DFT results

Li4SeO5 [C2/c]
functional: HSE06
cell volume per atom: 9.6 Å^3/atom

LiCaSb [Pnma]
functional: r2SCAN
cell volume per atom: 24.6 Å^3/atom

Nb5Ni [Cmmm]
functional: r2SCAN
cell volume per atom: 16.8 Å^3/atom
expt.: Nb5Ni (Fd-3m): volume = 16.44 Å³/atom (diffraction)

La4PdPSeS [P2/m]
functional: MS1
cell volume per atom: 27.5 Å^3/atom